DFT results

| Formula | Symmetry | Case | Theory | Result | lab value |
|---|---|---|---|---|---|
| W5Si3-type Cr5Si3 (110) | - | NM calculation | GGA-PBEsol | work function 4.88 eV | - |
| wurtzite-kesterite silver zinc tin sulfide | - | - | HSE | volume 23.4 Å³/atom | - |
| Ag2CdSiS4 | Pc | - | DD-r2SCANH with spin-orbit coupling | computed band gap 3.00 eV | Ag2CdSiS4 (Pmn21): band gap = 2.56 eV (powder, diffuse reflectance) |
| ScZr3O | Pm-3m | Be in an interstitial position | r²SCAN | binding energy of one added Be atom -1.35 eV; volume that one added Be atom takes up 12.1 Å³; change of the cell's net moment with one Be atom added 0.00 μB | - |
| Mg2NF (100) | I41/amd | - | r²SCAN | surface energy 1.08 J/m2 | - |
| Ba2Zn2(AsO4)2(TeO3) | P21/c | - | HSE | computed band gap 5.25 eV | - |
| Y15RuAu16 | Fm-3m | - | r²SCAN | bulk modulus 89 GPa | - |
| CaZn3Ga | I4mm | - | r²SCAN | net moment 0.00 μB/atom | - |